First-principles data

Pt<sub>2</sub>Se<sub>3</sub>Te (P3m1), +2% [1-100] uniaxial strain by r2SCAN+D3(BJ) => lowest zone-centre optic mode frequency (negative when imaginary) 34.36 cm⁻¹
Mg2SnSiAs4 (I-4) by CAM-B3LYP => bulk modulus K 62 GPa
Au<sub>3</sub>Pt<sub>2</sub> (R-3m), +1% biaxial strain parallel to (0001) by PBEsol => lowest zone-centre optic mode frequency (negative when imaginary) 36.03 cm⁻¹
CaAl2O4 (P21/m) by HSE06 => calculated E<sub>g</sub> 6.92 eV
Al<sub>2</sub>Sr (P4/nmm) by PBEsol (remark: doubtful: two programs disagree under PBEsol) => unscreened plasma frequency along c 1.318 eV, ρλ figure of merit for c-axis transport 76.23 10⁻¹⁶ Ω m²
Al<sub>2</sub>GaIn<sub>2</sub>Sb<sub>5</sub> (R3m) by r²SCAN (remark: doubtful: the gap is so narrow that the bands may be inverted) => conduction-band effective mass 0.04 m_0
Be2CdZnS4 (P3m1) by PBEsol => cell volume per atom 17.8 Å³/atom
RuMoV<sub>2</sub> (P4/mmm) by PBEsol (remark: without LO-TO splitting) => highest-frequency Γ mode without LO–TO splitting 300 cm⁻¹
NbGaO<sub>4</sub> (Cmcm) by MACE-MPA-0 (machine-learned potential) => E<sub>f</sub> -2.31 eV atom⁻¹
Sn<sub>2</sub>AuCu<sub>2</sub>Ag (I4mm) by PBEsol => calculated E<sub>g</sub> 0.00 eV
GaCuI<sub>4</sub> (I-4) by PBEsol (remark: doubtful) => κ<sub>l</sub>,avg (300 K) 0.456 W/m-K, lattice contribution to the c-axis thermal conductivity at 300 K 0.644 W/m-K, directionally averaged lattice thermal conductivity at 300 K without isotope scattering 0.456 W/m-K
HfPdGa (P-6m2) by r²SCAN => cell volume per atom 17.0 Å³/atom [experiment: HfPdGa (P-62c): volume = 16.99 Å³/atom (293 K, diffraction)]
Al<sub>2</sub>Ni<sub>3</sub>PdZr<sub>2</sub> (P3m1) by r²SCAN => DOS within ~0.2 eV of E<sub>F</sub> 0.635 states/eV per atom
Ra2ZnF6 (P-3m1) by r²SCAN => theoretical density 7.514 g/cc, mean nearest-neighbor separation 2.219 Å, cell parameter a 5.882 Å, cell parameter along the c axis 4.657 Å, mean distance d<sub>avg</sub> of the 12 nearest atoms from the Ra site 2.905 Å
FrOsF6 (R-3m) by r²SCAN => lowest zone-centre optic mode frequency (negative when imaginary) -36.56 cm⁻¹
La2AuSb (P4/mmm) by AM05 => E<sub>f</sub> -0.86 eV atom⁻¹
MgTi2W (P4/mmm) by HISS (remark: without LO-TO splitting) => highest-frequency Γ mode without LO–TO splitting 315 cm⁻¹
In<sub>2</sub>AgCa (R3m) by r²SCAN => theoretical density 5.940 g/cc, mean nearest-neighbor separation 2.911 Å, cell parameter a 4.721 Å, cell parameter along the c axis 16.41 Å, mean distance d<sub>avg</sub> of the 11 nearest atoms from the Ca site 3.398 Å
elpasolite LuNaCs<sub>2</sub>Br<sub>6</sub> by N12 => Poisson's ratio ν<sub>H</sub> in the Hill approximation 0.266, aggregate compressional wave velocity V<sub>P</sub> 2.483 km s⁻¹, polycrystalline transverse sound velocity 1.403 km s⁻¹, Debye characteristic temperature from elastic data 140.9 K
AgNi<sub>3</sub>Co<sub>2</sub> (P4/mmm), -0.75% biaxial strain parallel to (001) by r²SCAN => magnetization M 0.99 μ_B/atom
zincblende MgSe by TM => calculated E<sub>g</sub> 2.97 eV [experiment: band gap = 4.05 eV (zinc blende, 300 K)]
V<sub>3</sub>Zr<sub>3</sub>SiAs<sub>2</sub> (P-62m) by AM05 => calculated E<sub>g</sub> 0.00 eV
CSi<sub>5</sub> (Imm2) by PBEsol => bulk modulus K 116 GPa
Nb<sub>2</sub>S<sub>5</sub> (P2<sub>1</sub>/m) by r²SCAN (remark: doubtful) => conduction-band effective mass 0.47 m_0
Ag<sub>2</sub>BeGeS<sub>4</sub> (I-4) by r²SCAN => lowest zone-centre optic mode frequency (negative when imaginary) 36.83 cm⁻¹, mean clamped-ion dielectric constant 6.451, long-wavelength index of refraction (isotropic average) 2.540
Cu<sub>3</sub>HfSeS<sub>3</sub> (R3m) by r2SCAN+SOC => E<sub>f</sub> -0.70 eV atom⁻¹
face-centered cubic Ir, -0.75% [111] uniaxial strain by LDA => resistivity–mean free path product in the basal plane 3.641 10⁻¹⁶ Ω m², ρλ figure of merit for c-axis transport 3.742 10⁻¹⁶ Ω m², E<sub>strain</sub> 1.698 meV per atom, axial stress under uniaxial loading (tensile positive) -5.120 GPa
I8Br3Cl (P1) by r2SCAN+D3(BJ) => cell volume per atom 40.1 Å³/atom
Fr2AsCl5 (I4mm), +1.5% biaxial strain in the (001) plane by r²SCAN => cell parameter a 7.977 Å, cell parameter along the c axis 9.426 Å, theoretical density 3.866 g/cc, mean nearest-neighbor separation 2.729 Å, shortest Cl–X distance (X in the first shell) 2.209 Å, maximum first-shell Cl–neighbour separation r<sub>max</sub> 2.509 Å
Cd2La3In (P4/mmm) by r²SCAN => E<sub>f</sub> -0.46 eV atom⁻¹
CdGaAsTe (R3m) by HSE06 (remark: without LO-TO splitting) => highest-frequency Γ mode without LO–TO splitting 225 cm⁻¹
CaBaS<sub>2</sub> (R-3m), -0.8% biaxial strain parallel to (0001) by HSE06 (remark: without LO-TO splitting) => highest-frequency Γ mode without LO–TO splitting 253 cm⁻¹